Calculated properties

We ran DFT-HSE06 on Ba5SnS6 (barium tin sulfide) [C2/m] and found that its ΔE_f is -1.97 eV per atom. When Ba2Sr3CaO6 (barium strontium calcium oxide) [C2] is calculated with DFT-r2SCAN, the ΔE_f is -2.93 eV per atom. As measured, TiSi2 (Fddd) has a formation enthalpy of -170 kJ/mol (give or take 0.029, by high-temperature calorimetry). When C54 TiSi2 is calculated with DFT-r2SCAN, the ΔE_f is -0.52 eV per atom. When PbTe2 (lead telluride) [I4/mcm] is calculated with DFT-HSE06 (remark: doubtful: it includes the strain energy of another functional's geometry), the ΔE_f is -0.26 eV per atom. When Ca5MgS6 (calcium magnesium sulfide) [C2/m] is calculated with DFT-HSE06 (remark: doubtful: it includes the strain energy of another functional's geometry), the ΔE_f is -2.15 eV per atom. We ran PET-OMat-S (machine-learned potential) on Zr8MoWGe6 [I-42m] and found that its ΔE_f is -0.68 eV per atom. When Mo4SeS2Te5 [Cm] is calculated with r2SCAN+rVV10, the ΔE_f is -0.51 eV per atom. When Zn2Cu3NiSe8 (zinc copper nickel selenide) [Imm2] is calculated with DFT-PBEsol, the ΔE_f is -0.14 eV per atom. When ZnCd3SSe3 [Amm2] is calculated with DFT-PBEsol, the ΔE_f is -0.57 eV per atom. We ran SevenNet-l3i5 (machine-learned potential) on Sn3GaAl2Ag2Ba2 [C2] and found that its ΔE_f is -0.38 eV per atom. When Ta2PtS4Se2 [C2/m] is calculated with optB86b-vdW (remark: doubtful: it includes the strain energy of another functional's geometry), the ΔE_f is -0.91 eV per atom. We ran DFT-PBEsol on NbRhSb [F-43m] and found that its ΔE_f is -0.35 eV per atom. We ran DFT (LDA) on NbZrSe3Te [Pm] (remark: doubtful: it includes the strain energy of another functional's geometry) and found that its ΔE_f is -0.99 eV per atom. When intermetallic MnFe2PtNi2 [P4mm] is calculated with PET-OMat-S (machine-learned potential) (remark: not the ground state), the ΔE_f is -0.09 eV per atom. We ran MACE-MPA-0+D3(BJ) (machine-learned potential) on NbYN2O [Ima2] and found that its ΔE_f is -1.86 eV per atom. When intermetallic UNiPt4 [F-43m] is calculated with DFT-HSE06 (remark: doubtful: it includes the strain energy of another functional's geometry), the ΔE_f is -0.46 eV per atom. When an isolated sheet of Si2Te3 [P-31m] (1L) is calculated with r2SCAN+rVV10, the ΔE_f is 0.08 eV per atom. When Al2Co4SiGe3 [Cm] is calculated with DFT-PBEsol, the ΔE_f is -0.42 eV per atom. We ran DFT-HSE06 on intermetallic IrAl3 [P63/mmc] (remark: doubtful: it includes the strain energy of another functional's geometry) and found that its ΔE_f is -0.82 eV per atom. When InBiSb2Ga2Te9 [Cm] is calculated with rev-vdW-DF2, the ΔE_f is -0.16 eV per atom. When Sr6Te3S2Se [C2] is calculated with DFT-r2SCAN, the ΔE_f is -2.19 eV per atom. When Ca2Ag2BiSb (calcium silver bismuth antimonide) [Pmc21] is calculated with TM (remark: doubtful: it includes the strain energy of another functional's geometry), the ΔE_f is -0.61 eV per atom. We ran PET-MAD-S 1.6 (machine-learned potential) on Hf2ZrW3N6 (hafnium zirconium tungsten nitride) [P3] and found that its ΔE_f is -1.07 eV per atom. When Al4AsSb3 [I-42m] is calculated with OFR2, the ΔE_f is -0.28 eV per atom.